Simulation summary

zinc-blende FeN (+0.8% uniaxial strain parallel to [110]) was studied in optB88-vdW, where its average volume per atom equals 9.5 Å³/atom. When unstrained FeN (F-43m) is measured, the volume is 9.99 Å³/atom (diffraction).
Within LDA, ScGa2PO7 (Cm) (-1.5% uniaxial strain parallel to [010]) is found to have an average volume per atom of 11.3 Å³/atom.
Within PBE, CuPt-ordered InGaSb2 (+1.2% uniaxial strain parallel to [0001]) is found to have an average volume per atom of 33.5 Å³/atom.
Within CHGNet 0.3.0 (machine-learned potential), LaNi3 (R-3m) (biaxially strained by +0.5% in the (0001) plane) is found to have an average volume per atom of 15.4 Å³/atom. As measured, unstrained LaNi3 (R-3m) has a volume of 15.56 Å³/atom (diffraction).
WNiCuAl (P4mm) was studied in PET-OMat-S (machine-learned potential), where its average volume per atom equals 13.0 Å³/atom.
NiCu (Cmmm) was studied in PBEsol, where its average volume per atom equals 10.8 Å³/atom.
Within PET-OMAD-S (machine-learned potential), rock-salt YSe (pressurized to 3 GPa) is found to have an average volume per atom of 22.2 Å³/atom. Experiment gives YSe (Fm-3m) at ambient pressure a volume of 23.76 Å³/atom (diffraction).
Within CHGNet 0.3.0 (machine-learned potential), InY2AlN4 (P3m1) (+1% biaxial strain in the (0001) plane) is found to have an average volume per atom of 16.1 Å³/atom.
Within PET-OMat-S (machine-learned potential), B3AlIn2N6 (P31m) is found to have an average volume per atom of 9.9 Å³/atom.
Within MACE-MPA-0 (machine-learned potential), Ba2OsGaO6 (Fm-3m) (remark: not the ground state) is found to have an average volume per atom of 13.4 Å³/atom.
FeCoB2 (P21/m) (biaxially strained by -1.6% in the (001) plane) was studied in PET-OMat-S (machine-learned potential), where its average volume per atom equals 7.7 Å³/atom.
Within PET-OMAD-S (machine-learned potential), SnPtCo2O4 (C2/m) (biaxially strained by -0.8% in the (001) plane) is found to have an average volume per atom of 10.7 Å³/atom.